Calculated properties

When a substitutional Sb impurity at the S site (next to 3 W) in NbWS4 in P-6m2 (on 1 of 16 sublattice sites) is calculated with PBE+D3(BJ), the a-axis length is 3.238 Å, the unit-cell parameter c is 11.97 Å, the average bond length at the dopant site (3 nearest neighbors) is 2.787 Å and the relative change in volume per atom is 0.770 %.

We ran HSE06@PBE on HfNF(110) surface in F-43m (slab thickness = 12.7 Å) and found that its EA is 1.45 eV.

We ran DFT (PBE) on the (001) surface of Pd in Fm-3m (21.3 Å film) (remark: doubtful: it includes the strain energy of another functional's geometry) and found that its surface energy is 1.48 J/m^2. In experiments on Pd (fcc, Fm-3m), the mean surface energy is 2.1 J/m².

When hcp Zn in P6_3/mmc is calculated with DFT (PBE), the a-axis length is 2.625 Å, the unit-cell parameter c is 5.099 Å, the calculated density is 7.135 g/cc, the mean nearest-neighbour distance is 2.625 Å and the closest atom–atom distance is 2.625 Å. In experiments on it, a = 2.7, c = 5 Å (hexagonal) and the density is 7.14 g/cm³ (hcp, 293 K).

We ran r2SCAN+D3(BJ)-ATM on ThGaSi in I-4m2 and found that its cell volume per atom is 21.2 Å3/atom.

When SrAl4(100) surface in I4/mmm (slab thickness = 13.2 Å) is calculated with DFT (PBEsol), the workfunction is 3.69 eV. Experimentally, SrAl4 (body-centred tetragonal, I4/mmm) has a work function of 3.05 eV (film, (001) face, UPS secondary electron cutoff).

We ran DFT (PBEsol) on the (010) surface of FeNbO4 in Cmmm (6.7 Å film) (remark: not the ground state) and found that its EA is 6.01 eV.

We ran PBEsol+D3(BJ) on ordered MgS0.5Se0.5(11-20) surface in R3m (slab thickness = 10.3 Å) and found that its EA is 3.25 eV.

When Ta2VC3(10-10) surface in P-3m1 (slab thickness = 10.8 Å) is calculated with vdW-DF-C09, the D(E) averaged from about 0.2 eV below to about 0.2 eV above EF is 0.383 states/eV per atom.

When a substitutional P impurity at the Te site (next to 1 Hg and 3 Zn) in ordered Hg0.5Zn0.5Te in P6_3mc (6.25% P-doped) is calculated with DFT (PBEsol), the calculated gap between the highest occupied and lowest unoccupied levels is 0.000 eV.

We ran DFT (PBEsol) on TaMo(010) surface in Cmmm (slab thickness = 7.0 Å) and found that its workfunction is 4.81 eV.

We ran DFT (PBEsol) on the (010) surface of MnP-type PtGe in Pnma (3.7 Å film) (remark: doubtful) and found that its D(E) averaged from about 0.2 eV below to about 0.2 eV above EF is 0.325 states/eV per atom.

We ran DFT (PBEsol) on Sc4AlInN6 in Cm and found that its calculated density is 5.125 g/cc, its mean nearest-neighbour distance is 2.149 Å, its a-axis length is 9.940 Å, its b-axis lattice constant is 4.451 Å, its unit-cell parameter c is 6.277 Å and its β (conventional cell) is 108.8 °.

We ran CHGNet 0.3.0 (machine-learned potential) on hcp Y in P6_3/mmc and found that its cell volume per atom is 32.9 Å3/atom. Experiment gives Y (P63/mmc) a volume of 33.79 Å³/atom (diffraction).

We ran DFT (PBEsol) on a thin (111)-oriented layer of Ni (around 10 Å in thickness) and found that its net magnetic moment μ is 0.65 Bohr magnetons per atom.

When Cd3SSe2(001) surface in Immm (slab thickness = 11.8 Å) is calculated with DFT (PBEsol), the workfunction is 5.01 eV.